Simulation summary

Within DFT-HSE06, Hf4InAl in P-6m2 is found to have a C<sub>33</sub> of 222.4 GPa, a C<sub>44</sub> of 63.70 GPa, a Poisson's ratio (Hill) of 0.282, a v<sub>L</sub> (polycrystal) of 4.123 km s⁻¹, a v<sub>t</sub> (polycrystal) of 2.273 km s⁻¹ and a Debye characteristic temperature from elastic data of 273.8 K.

Sr<sub>2</sub>Au in P-3m1, No. 164 was studied in rVV10, where its near-Fermi-level density of states (DOS, window half-width ≈ 0.4 eV) equals 0.768 states/eV per atom.

PdGa3 in Cmcm was studied in PET-OMat-S (machine-learned potential), where its B<sub>0</sub> equals 52 GPa.

Within DFT-PBEsol, InGa<sub>5</sub>As<sub>6</sub> in Pmm2, No. 25 is found to have a V/N of 23.5 Å³ per atom.

Within DFT-PBEsol, CsKAg<sub>2</sub>O<sub>4</sub> in C2, No. 5 (remark: doubtful) is found to have a harmonic average of the effective mass of holes over crystal directions of 3.128 mₑ.

Within WC, KRbHgTe in F-43m, No. 216 is found to have a harmonic average of the effective mass of holes over crystal directions of 0.549 mₑ, a Hill shear modulus of 9.48 GPa, a VRH-averaged elastic modulus E of 23.81 GPa, a C<sub>11</sub> of 24.85 GPa and a C<sub>12</sub> of 11.93 GPa.

Ga3BiSeTe5 in Cm (on the lattice of BiSb3SeTe5) was studied in HISS, where its theoretical band gap equals 0.44 eV.

V<sub>4</sub>CrFe in P4/mmm, No. 123 (+1% biaxial strain in the (001) plane) was studied in DFT-r2SCAN, where its near-Fermi-level density of states (DOS, window half-width ≈ 0.2 eV) equals 0.657 states/eV per atom, its energy difference ΔE with respect to the unstrained lattice equals 3.406 meV atom⁻¹ and its mean in-plane stress σ<sub>∥</sub> (positive = tensile) equals 4.320 GPa.

Within DFT-PBEsol, Na<sub>2</sub>PdH<sub>6</sub> in Fm-3m, No. 225 (+3% uniaxial strain along [001]) is found to have a lowest optical-branch frequency at the BZ center (negative for an imaginary mode) of 134.5 cm^-1, a mean electronic dielectric constant ε<sub>∞</sub> of 3.601, a n<sub>∞</sub> (orientational average) of 1.898 and a n<sub>e</sub> − n<sub>o</sub> of -0.005.

NaLiSn<sub>2</sub>Br<sub>6</sub> in R3, No. 146 was studied in PET-MAD-S 1.6 (machine-learned potential), where its heat of formation equals -1.30 eV atom⁻¹.

CsCl-type IrGa in Pm-3m, No. 221 was studied in DFT-PBEsol, where its directionally averaged linear coefficient of thermal expansion (CTE) at room temperature equals 9.925 10⁻⁶/K and its mean Gruneisen parameter ⟨γ⟩ (300 K) equals 2.555.

ThCdNAs in R-3m, No. 166 (+1.5% uniaxial strain along [11-20]) was studied in DFT-HSE06, where its theoretical minimum direct energy gap equals 1.224 eV, its energy difference ΔE with respect to the unstrained lattice equals 1.832 meV atom⁻¹ and its uniaxial normal stress (compression negative) equals 1.867 GPa.

β-As<sub>2</sub>Te<sub>3</sub> in R-3m, No. 166 (-0.8% biaxial strain in the (0001) plane) was studied in BEEF-vdW, where its theoretical band gap equals 0.34 eV. In the lab, unstrained As2Te3 (C2/m) shows a band gap of 1.0 eV (298 K).

Within DFT-PBEsol, Ru3Sb2 in P-3m1 is found to have a V/N of 17.5 Å³ per atom.

Cs2Au2Zn2TeSe3 in Cm was studied in PET-MAD-S 1.6 (machine-learned potential), where its V/N equals 30.8 Å³ per atom.

Within DFT-r2SCAN, Rb<sub>2</sub>SeBr<sub>4</sub> in I4/mmm, No. 139 (-1% biaxial strain in the (110) plane) is found to have an energy difference ΔE with respect to the unstrained lattice of 0.480 meV atom⁻¹ and a mean in-plane stress σ<sub>∥</sub> (positive = tensile) of -0.203 GPa.

tetragonal RbK4CuO2S in P4/mmm was studied in vdW-DF-cx, where its theoretical minimum direct energy gap equals 1.292 eV.

Within DFT-r2SCAN, Hg<sub>2</sub>Be<sub>3</sub>S<sub>5</sub> in R3m, No. 160 is found to have a harmonic average of the effective mass of holes over crystal directions of 0.656 mₑ.

Hf<sub>2</sub>ZrMoSi<sub>2</sub> in Fmm2, No. 42 was studied in DFT-r2SCAN, where its resistivity ρ at 300 K equals 43.8 μΩ·cm.

ZnPbPAs in R3m, No. 160 was studied in DFT-PBEsol, where its heat of formation equals 0.04 eV atom⁻¹.

Na2Cd2SSe2 in C2/m was studied in optB86b-vdW, where its harmonic average of the effective mass of holes over crystal directions equals 0.474 mₑ.

Within WC, Ca3PI3 in Pmm2 is found to have a V/N of 38.8 Å³ per atom. Experimentally, Ca3PI3 (I4132) has a volume of 33.35 Å³/atom (diffraction).

RbNaTeBr<sub>6</sub> in P312, No. 149 was studied in DFT-PBEsol, where its heat of formation equals -1.10 eV atom⁻¹.

Within DFT-PBEsol, Ti<sub>6</sub>Si<sub>2</sub>C in P4/mmm, No. 123 is found to have a lowest optical-branch frequency at the BZ center (negative for an imaginary mode) of 147.2 cm^-1.

Within M05-2X, ordered Sc<sub>0.75</sub>Al<sub>0.25</sub>N in Cmmm, No. 65 (-1.5% biaxial strain in the (001) plane, other dimensions held) is found to have a theoretical band gap of 4.06 eV.

Within MACE-MPA-0 (machine-learned potential), LaNi<sub>2</sub>Ga in R-3m, No. 166 is found to have a V/N of 18.5 Å³ per atom.

VTaNbIr in F-43m, No. 216 (on the lattice of TiTaNbIr) was studied in DFT-r2SCAN (remark: doubtful), where its mean carrier speed at the Fermi energy equals 2.328 10⁵ m/s.

LaRu2Si2N in I4/mmm was studied in DFT-PBEsol, where its C<sub>33</sub> equals 281.2 GPa, its C<sub>44</sub> equals 62.78 GPa, its directionally averaged bare plasma frequency equals 2.808 eV, its intraband plasma energy for polarisation parallel to the basal plane equals 2.775 eV, its ω<sub>p</sub> ∥ c equals 2.873 eV and its (ρλ)_avg over directions equals 28.91 10⁻¹⁶ Ω m².

Within BEEF-vdW, LiTlZrF<sub>6</sub> in P312, No. 149 (+1.5% biaxial strain in the (0001) plane) is found to have an energy difference ΔE with respect to the unstrained lattice of 0.883 meV atom⁻¹ and a mean in-plane stress σ<sub>∥</sub> (positive = tensile) of 0.711 GPa.

Within LAK, NaCa<sub>4</sub>B<sub>3</sub>N<sub>6</sub> in Im-3m, No. 229 is found to have an electron effective mass of 0.42 mₑ.

Within DFT-r2SCAN, double perovskite LiLa<sub>2</sub>NbO<sub>6</sub> (+3% shear strain between [001] and [010]) is found to have an energy difference ΔE with respect to the unstrained lattice of 2.434 meV atom⁻¹ and a shearing stress (τ) of 2.013 GPa.

In<sub>2</sub>GaAlP<sub>3</sub>Sb in Cm, No. 8 was studied in AM05 (remark: doubtful: it includes the strain energy of another functional's geometry), where its alloy formation enthalpy from the R3m parent compounds In<sub>3</sub>AlP<sub>3</sub>Sb and Ga<sub>3</sub>AlP<sub>3</sub>Sb equals 11.05 meV atom⁻¹.